YPtSi [Pnma], neutral Y interstitial, 24-atom supercell, referenced to the pure elements by TPSS (remark: doubtful: it includes the strain energy of another functional's geometry) => defect formation energy 4.64 eV
Mg2ZrRh [I4/mmm], (100) surface, 10.7 Å film by HISS => calculated band gap 0.00 eV
NaFeSO4F [P-1], N-for-O substitution (site 4 of 4), on 1 of 16 sublattice sites by HSE06 => net spin moment of the cell 1 μB, largest spin moment on one atom 4.060 μB
Ru4NiSi5 [C2/m] by r²SCAN => volume 12.2 Å³ per atom
SrCuS2 [Cmcm], (001) surface, 9.0 Å film by GGA-PBEsol => ionization potential 4.75 eV
HfNi2Si2 [I4/mmm], Ag substituting for Hf, 1 in 5 by rev-vdW-DF2 => density of states within about 0.4 eV of the Fermi level 0.537 states/eV per atom
CaNi2 [P63/mmc] by HSE03 => calculated band gap 0.00 eV [lab value: CaNi2 (Fd-3m): band gap = 0 eV (a metal, no gap)]
Hg2Zn3Se4Te [R3m] by MACE-MPA-0+D3(BJ) (machine-learned potential) => lowest optical phonon at the zone centre (negative if imaginary) 13.68 cm⁻¹
Ti3NbAl6Pt6 [Pmm2] by r²SCAN => bulk modulus 172 GPa
In2Al3N5 [C2], (100) facet, slab thickness = 7.3 Å by r²SCAN => surface energy 2.78 J/m²
β-silver orthomolybdate by PBEsol+DMFT => largest lasting moment of a d shell in the paramagnet 0.063 μB, largest instantaneous moment of a d shell 1.568 μB
ScGaIn2N4 [Pm] by PET-OMat-S+D3(BJ) (machine-learned potential) => volume 14.3 Å³ per atom
Ta2NbV2N5 [P3m1], neutral vacancy on the N sublattice (site 4 of 5), 40-atom supercell, referenced to the pure elements by BEEF-vdW (remark: doubtful: it includes the strain energy of another functional's geometry) => defect formation energy 3.98 eV
PtPd3Ga4 [R3] by r²SCAN => lattice constant a 6.956 Å, lattice constant c 8.461 Å
Sn2Ge6Se7Te [Pm], neutral Ge vacancy (site 6 of 6), 32-atom cell, from the pure elements by rVV10 => defect formation energy 1.49 eV
VPt2SSe5 [Cm], sheet, 2 layers by MVS => net moment 0.11 μB per atom
Mg7TiH16 [Fm-3m], neutral Ti interstitial, simulation box of 24 atoms by r²SCAN => largest shift of a host atom 0.243 Å
Ni2AgCuIn2 [P3m1] by HSE06 (remark: doubtful: it includes the strain energy of another functional's geometry) => energy of formation -0.04 eV per atom
Ni2CuIn2 [P3m1], (11-20) facet, slab thickness = 4.2 Å by GGA-PBEsol => density of states within about 0.2 eV of the Fermi level 0.690 states/eV per atom
Y2Pt3CuGe4 [C222], Ir substituting for Pt (4-fold site), 1 in 9 by LDA (remark: doubtful: it includes the strain energy of another functional's geometry) => substitution energy 0.60 eV
TlSbO4 [Cmmm] by MACE-MPA-0 (machine-learned potential) => energy of formation -1.23 eV per atom
rock-salt hafnium(IV) carbide [Fm-3m], Na-for-Hf substitution, on 1 of 16 sublattice sites by r²SCAN => lattice constant a 4.651 Å, mean distance from the doped site to its 6 nearest neighbours 2.434 Å, change in volume per atom 0.691 %
CsAuH3 [I4/mmm], (100) surface, 6.2 Å film by r²SCAN => surface energy 0.16 J/m²
PtPd9Au2 [P4/mmm] by HSE06 => density of states within about 0.4 eV of the Fermi level 1.017 states/eV per atom